We ran r²SCAN on TlAuCl₂ (Pa-3, #205) (spin-paired calculation) and found that its E_f is -0.76 eV per atom.

When CaEu₂BN₃ (P4/mmm, #123) is calculated with r²SCAN, the E_f is -1.24 eV per atom.

When Fe2NiPd (I4/mmm) is calculated with r²SCAN, the D_calc is 9.22 g/cm³, the formation energy with respect to competing phases is 30 meV/atom, the atomisation energy per atom is 4.61 eV per atom and the density of states at the Fermi level is 0.62 per eV per atom.

We ran r²SCAN on double perovskite Dy₂CoTiO₆ (bands: r2scan) and found that its frontier d-band width W is 2.51 eV, its t_max (frontier d bands) is 0.092 eV and its spread of the on-site energies of the frontier d orbitals is 1.91 eV.

When ordered CuGa₀.₅Al₀.₅S₂ (I-4, #82) is calculated with r²SCAN, the bulk modulus B is 87 GPa.

We ran GGA-PBE on thallium hexafluoroaluminate (Tl₃AlF₆) (P-3m1, #164) and found that its D_calc is 6.30 g/cm³, its formation energy with respect to competing phases is 2 meV/atom and its atomisation energy per atom is 4.14 eV per atom.

When Li₂PbO₂ (P2₁/m, #11) is calculated with HSE, the computed E_g^dir is 3.78 eV.

When Li₂PtSi (F-43m, #216) is calculated with r²SCAN, the V/N is 12.6 A^3/atom.

We ran HSEsol on Ba5Nb4S15 (P63/mmc) and found that its E_f is -1.63 eV per atom.

We ran HSE06+D3 on KCuGaF6 (P-421m) and found that its computed E_g^dir is 4.67 eV and its D_calc is 3.89 g/cm³.

We ran r²SCAN on ZrTiAs (Pnma, #62) and found that its E_f is -1.10 eV per atom.

We ran r²SCAN on hexagonal Laves phase Mn₂Co₃Ge and found that its D_calc is 7.77 g/cm³, its atomisation energy per atom is 4.25 eV per atom and its density of states at the Fermi level is 0.72 per eV per atom.

When RbSb (P3₁21, #152) is calculated with r²SCAN+rVV10, the magnetization M is 0.00 Bohr magnetons per atom.

We ran r²SCAN+U on potassium hexafluorocobaltate(III) (K₃CoF₆) (Fm-3m, #225) and found that its magnetization M is 0.00 Bohr magnetons per atom.

When MnSi(BO₃)₂ (R-3, #148) is calculated with r²SCAN+U, the shear modulus μ is 95 GPa and the Young's modulus is 242 GPa.

When BaGaPbH (P3m1, #156) is calculated with HSE, the E_f is -0.51 eV per atom.

When CoCrO(PO4) (C2/c) (transition: Néel) is calculated with r²SCAN+U fit to orders, Monte Carlo, the Néel temperature from energy mapping is 71 K.

When chalcopyrite AuInS₂ is calculated with r²SCAN+rVV10, the V/N is 23.8 A^3/atom.

We ran r²SCAN on KSnF3 (Pnma) (no spin) and found that its V/N is 18.7 A^3/atom. Experiment gives KSnF3 (P-1) a volume of 19.00 Å³/atom (293 K, diffraction).

When beta-lithium gallium oxide is calculated with an optimally tuned hybrid (PBE-based, with a spin-orbit correction), the excess of the minimum direct energy gap over E_g as predicted by the optimally tuned hybrid is 0.00 eV.

When rubidium iron molybdate (RbFeMo₂O₈) (P-3, #147) is calculated with r²SCAN+U, the E_f is -1.99 eV per atom.

We ran r²SCAN+rVV10 on titanium(III) oxyfluoride (TiOF) (Cmmm, #65) and found that its D_calc is 4.01 g/cm³, its formation energy with respect to competing phases is 79 meV/atom and its atomisation energy per atom is 6.24 eV per atom. Measurements on TiOF (rutile, P42/mnm) find a density of 4.22 g/cm³ (X-ray density, X-ray cell).

When SrFe₂(SeO₃)₄ (P2/m, #10) is calculated with r²SCAN+U, the E_f is -1.45 eV per atom.

When NaGaS₂ (I222, #23) is calculated with r²SCAN+rVV10, the V/N is 26.4 A^3/atom.